Mn$_{2}$SnSiO$_{6}$ (space group Pnma, orthorhombic) was studied in the learned potential PET-OMATPES, at its own relaxed structure and not DFT's, where its equilibrium volume predicted by a machine-learned interatomic potential equals 11.91 Å³/atom, its formation energy ΔE$_{f}$ with structures relaxed and evaluated by a machine-learned interatomic potential equals -2.182 eV/atom and its machine-learned force field energy above the hull of competing phases at MLFF-optimised geometries equals 81 meV/atom.

Within the learned potential PET-MAD, at its own relaxed structure and not DFT's, yttrium sesquiselenide (space group Immm, orthorhombic) is found to have an equilibrium volume predicted by a machine-learned interatomic potential of 29.37 Å³/atom, a formation energy ΔE$_{f}$ with structures relaxed and evaluated by a machine-learned interatomic potential of -2.196 eV/atom and a machine-learned force field energy above the hull of competing phases at MLFF-optimised geometries of 15 meV/atom.

Zr$_{2}$AuIn$_{2}$ (space group Immm, orthorhombic) was studied in the learned potential PET-MAD, at its own relaxed structure and not DFT's, where its equilibrium volume predicted by a machine-learned interatomic potential equals 21.60 Å³/atom, its formation energy ΔE$_{f}$ with structures relaxed and evaluated by a machine-learned interatomic potential equals -0.300 eV/atom and its machine-learned force field energy above the hull of competing phases at MLFF-optimised geometries equals 208 meV/atom.

Ag$_{4}$CoS$_{3}$ (space group Pc, monoclinic) was studied in the learned potential PET-OMATPES, at its own relaxed structure and not DFT's, where its equilibrium volume predicted by a machine-learned interatomic potential equals 18.13 Å³/atom, its formation energy ΔE$_{f}$ with structures relaxed and evaluated by a machine-learned interatomic potential equals -0.205 eV/atom and its machine-learned force field energy above the hull of competing phases at MLFF-optimised geometries equals 37 meV/atom.

V$_{2}$Mo$_{2}$CoSi$_{2}$ (space group Cmmm, orthorhombic) was studied in the learned potential PET-OMATPES, at its own relaxed structure and not DFT's, where its equilibrium volume predicted by a machine-learned interatomic potential equals 12.76 Å³/atom, its formation energy ΔE$_{f}$ with structures relaxed and evaluated by a machine-learned interatomic potential equals -0.396 eV/atom and its machine-learned force field energy above the hull of competing phases at MLFF-optimised geometries equals 97 meV/atom.

Within the learned potential PET-MAD, at its own relaxed structure and not DFT's, Bi$_{2}$Zn$_{2}$Te$_{5}$ (space group Pm, monoclinic) is found to have an equilibrium volume predicted by a machine-learned interatomic potential of 32.89 Å³/atom, a formation energy ΔE$_{f}$ with structures relaxed and evaluated by a machine-learned interatomic potential of -0.385 eV/atom and a machine-learned force field energy above the hull of competing phases at MLFF-optimised geometries of 40 meV/atom.

Within the learned potential PET-MAD, at its own relaxed structure and not DFT's, calcium metagermanate (space group R$\bar{3}$, rhombohedral) is found to have an equilibrium volume predicted by a machine-learned interatomic potential of 14.20 Å³/atom, a formation energy ΔE$_{f}$ with structures relaxed and evaluated by a machine-learned interatomic potential of -2.494 eV/atom and a machine-learned force field energy above the hull of competing phases at MLFF-optimised geometries of 46 meV/atom. Experimentally, CaGeO3 (Pnma) has a volume of 10.32 Å³/atom (diffraction). Experimentally, CaGeO3 (triclinic, P-1) has a formation enthalpy of -1285.3 kJ/mol (298 K).

Within the learned potential PET-MAD, at its own relaxed structure and not DFT's, SrAl$_{3}$Ge$_{2}$ (space group P2$_{1}$/m, monoclinic) is found to have an equilibrium volume predicted by a machine-learned interatomic potential of 22.04 Å³/atom, a formation energy ΔE$_{f}$ with structures relaxed and evaluated by a machine-learned interatomic potential of -0.362 eV/atom and a machine-learned force field energy above the hull of competing phases at MLFF-optimised geometries of 57 meV/atom.

Within the learned potential PET-MAD, at its own relaxed structure and not DFT's, Ga$_{2}$Hf$_{2}$O$_{7}$ (space group Pc, monoclinic) is found to have an equilibrium volume predicted by a machine-learned interatomic potential of 13.24 Å³/atom, a formation energy ΔE$_{f}$ with structures relaxed and evaluated by a machine-learned interatomic potential of -2.926 eV/atom and a machine-learned force field energy above the hull of competing phases at MLFF-optimised geometries of 102 meV/atom.

Within the learned potential PET-OMATPES, at its own relaxed structure and not DFT's, Fe$_{2}$Ga$_{2}$Ge (space group P$\bar{3}$m1, trigonal) is found to have an equilibrium volume predicted by a machine-learned interatomic potential of 14.88 Å³/atom, a formation energy ΔE$_{f}$ with structures relaxed and evaluated by a machine-learned interatomic potential of -0.003 eV/atom and a machine-learned force field energy above the hull of competing phases at MLFF-optimised geometries of 94 meV/atom.

luberoite (Pt$_{5}$Se$_{4}$) was studied in the learned potential PET-MAD, at its own relaxed structure and not DFT's, where its equilibrium volume predicted by a machine-learned interatomic potential equals 18.85 Å³/atom, its formation energy ΔE$_{f}$ with structures relaxed and evaluated by a machine-learned interatomic potential equals -0.373 eV/atom and its machine-learned force field energy above the hull of competing phases at MLFF-optimised geometries equals -43 meV/atom. Experimentally, it has a volume of 18.35 Å³/atom (diffraction) and a formation enthalpy of -0.305 eV/atom (298 K).

La$_{4}$CuP$_{4}$O (space group C2/m, monoclinic) was studied in the learned potential PET-MAD, at its own relaxed structure and not DFT's, where its equilibrium volume predicted by a machine-learned interatomic potential equals 23.46 Å³/atom, its formation energy ΔE$_{f}$ with structures relaxed and evaluated by a machine-learned interatomic potential equals -1.775 eV/atom and its machine-learned force field energy above the hull of competing phases at MLFF-optimised geometries equals 117 meV/atom.

Within the learned potential PET-MAD, at its own relaxed structure and not DFT's, Nb$_{6}$Pd$_{7}$Zn$_{16}$ (space group Fm$\bar{3}$m, cubic) is found to have an equilibrium volume predicted by a machine-learned interatomic potential of 15.17 Å³/atom, a formation energy ΔE$_{f}$ with structures relaxed and evaluated by a machine-learned interatomic potential of -0.296 eV/atom and a machine-learned force field energy above the hull of competing phases at MLFF-optimised geometries of 116 meV/atom.

TaGa$_{2}$Ge$_{2}$ (space group P$\bar{1}$, triclinic) was studied in the learned potential PET-MAD, at its own relaxed structure and not DFT's, where its equilibrium volume predicted by a machine-learned interatomic potential equals 17.63 Å³/atom, its formation energy ΔE$_{f}$ with structures relaxed and evaluated by a machine-learned interatomic potential equals 0.020 eV/atom and its machine-learned force field energy above the hull of competing phases at MLFF-optimised geometries equals 199 meV/atom.

chalcopyrite BeSnN$_{2}$ was studied in the learned potential PET-MAD, at its own relaxed structure and not DFT's, where its equilibrium volume predicted by a machine-learned interatomic potential equals 11.03 Å³/atom, its formation energy ΔE$_{f}$ with structures relaxed and evaluated by a machine-learned interatomic potential equals -0.426 eV/atom and its machine-learned force field energy above the hull of competing phases at MLFF-optimised geometries equals 86 meV/atom.

Within the learned potential PET-OMATPES, at its own relaxed structure and not DFT's, U$_{2}$IrZn$_{3}$ (space group P6$_{3}$/mmc, hexagonal) is found to have an equilibrium volume predicted by a machine-learned interatomic potential of 17.58 Å³/atom, a formation energy ΔE$_{f}$ with structures relaxed and evaluated by a machine-learned interatomic potential of -0.364 eV/atom and a machine-learned force field energy above the hull of competing phases at MLFF-optimised geometries of 2 meV/atom.

CrGa$_{4}$Ge (space group P6$_{3}$22, hexagonal) was studied in the learned potential PET-OMATPES, at its own relaxed structure and not DFT's, where its equilibrium volume predicted by a machine-learned interatomic potential equals 16.71 Å³/atom, its formation energy ΔE$_{f}$ with structures relaxed and evaluated by a machine-learned interatomic potential equals 0.109 eV/atom and its machine-learned force field energy above the hull of competing phases at MLFF-optimised geometries equals 243 meV/atom.

Au$_{7}$Sb$_{4}$ (space group P$\bar{1}$, triclinic) was studied in the learned potential PET-MAD, at its own relaxed structure and not DFT's, where its equilibrium volume predicted by a machine-learned interatomic potential equals 22.40 Å³/atom, its formation energy ΔE$_{f}$ with structures relaxed and evaluated by a machine-learned interatomic potential equals 0.041 eV/atom and its machine-learned force field energy above the hull of competing phases at MLFF-optimised geometries equals 70 meV/atom.

Within the learned potential PET-MAD, at its own relaxed structure and not DFT's, BaIr$_{2}$ (space group P6/mmm, hexagonal) is found to have an equilibrium volume predicted by a machine-learned interatomic potential of 25.65 Å³/atom, a formation energy ΔE$_{f}$ with structures relaxed and evaluated by a machine-learned interatomic potential of -0.271 eV/atom and a machine-learned force field energy above the hull of competing phases at MLFF-optimised geometries of 93 meV/atom.

Within the learned potential PET-MAD, at its own relaxed structure and not DFT's, AgScTeO$_{5}$ (space group Pca2$_{1}$, orthorhombic) is found to have an equilibrium volume predicted by a machine-learned interatomic potential of 12.84 Å³/atom, a formation energy ΔE$_{f}$ with structures relaxed and evaluated by a machine-learned interatomic potential of -1.692 eV/atom and a machine-learned force field energy above the hull of competing phases at MLFF-optimised geometries of 99 meV/atom.

MgGeP2 (space group Pmc21) was studied in the learned potential PET-MAD, at its own relaxed structure and not DFT's, where its equilibrium volume predicted by a machine-learned interatomic potential equals 22.27 Å³/atom, its formation energy ΔE$_{f}$ with structures relaxed and evaluated by a machine-learned interatomic potential equals -0.368 eV/atom and its machine-learned force field energy above the hull of competing phases at MLFF-optimised geometries equals 34 meV/atom.

Within the learned potential PET-MAD, at its own relaxed structure and not DFT's, Ba2CuBO5 (space group C2/m) is found to have an equilibrium volume predicted by a machine-learned interatomic potential of 15.23 Å³/atom, a formation energy ΔE$_{f}$ with structures relaxed and evaluated by a machine-learned interatomic potential of -2.249 eV/atom and a machine-learned force field energy above the hull of competing phases at MLFF-optimised geometries of 186 meV/atom.

Within the learned potential PET-MAD, at its own relaxed structure and not DFT's, Cu$_{2}$TaO$_{4}$ (space group Cc, monoclinic) is found to have an equilibrium volume predicted by a machine-learned interatomic potential of 11.91 Å³/atom, a formation energy ΔE$_{f}$ with structures relaxed and evaluated by a machine-learned interatomic potential of -1.795 eV/atom and a machine-learned force field energy above the hull of competing phases at MLFF-optimised geometries of 62 meV/atom.

Within the learned potential PET-MAD, at its own relaxed structure and not DFT's, dizirconium silicide (space group P6$_{3}$/mmc, hexagonal) is found to have an equilibrium volume predicted by a machine-learned interatomic potential of 19.11 Å³/atom, a formation energy ΔE$_{f}$ with structures relaxed and evaluated by a machine-learned interatomic potential of -0.593 eV/atom and a machine-learned force field energy above the hull of competing phases at MLFF-optimised geometries of 248 meV/atom. As measured, Zr2Si (I4/mcm) has a volume of 19.39 Å³/atom (diffraction) and a formation enthalpy of -210 kJ/mol (298 K).

Nb$_{7}$Ge$_{8}$ (space group C2, monoclinic) was studied in the learned potential PET-MAD, at its own relaxed structure and not DFT's, where its equilibrium volume predicted by a machine-learned interatomic potential equals 16.72 Å³/atom, its formation energy ΔE$_{f}$ with structures relaxed and evaluated by a machine-learned interatomic potential equals -0.244 eV/atom and its machine-learned force field energy above the hull of competing phases at MLFF-optimised geometries equals 187 meV/atom.

Within the learned potential PET-MAD, at its own relaxed structure and not DFT's, CaCu$_{4}$O$_{3}$ (space group P$\bar{1}$, triclinic) is found to have an equilibrium volume predicted by a machine-learned interatomic potential of 13.28 Å³/atom, a formation energy ΔE$_{f}$ with structures relaxed and evaluated by a machine-learned interatomic potential of -1.090 eV/atom and a machine-learned force field energy above the hull of competing phases at MLFF-optimised geometries of 104 meV/atom.

Hf$_{2}$ON$_{2}$ (space group Pnma, orthorhombic) was studied in the learned potential PET-MAD, at its own relaxed structure and not DFT's, where its equilibrium volume predicted by a machine-learned interatomic potential equals 10.85 Å³/atom, its formation energy ΔE$_{f}$ with structures relaxed and evaluated by a machine-learned interatomic potential equals -2.369 eV/atom and its machine-learned force field energy above the hull of competing phases at MLFF-optimised geometries equals 99 meV/atom.

NbPSe (space group P4/nmm, tetragonal) was studied in the learned potential PET-MAD, at its own relaxed structure and not DFT's, where its equilibrium volume predicted by a machine-learned interatomic potential equals 18.47 Å³/atom, its formation energy ΔE$_{f}$ with structures relaxed and evaluated by a machine-learned interatomic potential equals -0.713 eV/atom and its machine-learned force field energy above the hull of competing phases at MLFF-optimised geometries equals 163 meV/atom. Experimentally, NbPSe (Immm) has a volume of 17.15 Å³/atom (diffraction).

Within the learned potential PET-MAD, at its own relaxed structure and not DFT's, TiZn2Sn (space group P4/mmm) is found to have an equilibrium volume predicted by a machine-learned interatomic potential of 16.72 Å³/atom, a formation energy ΔE$_{f}$ with structures relaxed and evaluated by a machine-learned interatomic potential of -0.220 eV/atom and a machine-learned force field energy above the hull of competing phases at MLFF-optimised geometries of 23 meV/atom.

Within the learned potential PET-OMATPES, at its own relaxed structure and not DFT's, CoSn$_{2}$Si$_{2}$ (space group P1, triclinic) is found to have an equilibrium volume predicted by a machine-learned interatomic potential of 22.08 Å³/atom, a formation energy ΔE$_{f}$ with structures relaxed and evaluated by a machine-learned interatomic potential of -0.180 eV/atom and a machine-learned force field energy above the hull of competing phases at MLFF-optimised geometries of 67 meV/atom.

Mo$_{20}$Ge$_{17}$ (space group P2/m, monoclinic) was studied in the learned potential PET-MAD, at its own relaxed structure and not DFT's, where its equilibrium volume predicted by a machine-learned interatomic potential equals 15.40 Å³/atom, its formation energy ΔE$_{f}$ with structures relaxed and evaluated by a machine-learned interatomic potential equals 0.001 eV/atom and its machine-learned force field energy above the hull of competing phases at MLFF-optimised geometries equals 147 meV/atom.

MnAl2 (space group C2/m) was studied in the learned potential PET-OMATPES, at its own relaxed structure and not DFT's, where its equilibrium volume predicted by a machine-learned interatomic potential equals 14.14 Å³/atom, its formation energy ΔE$_{f}$ with structures relaxed and evaluated by a machine-learned interatomic potential equals -0.290 eV/atom and its machine-learned force field energy above the hull of competing phases at MLFF-optimised geometries equals 1 meV/atom.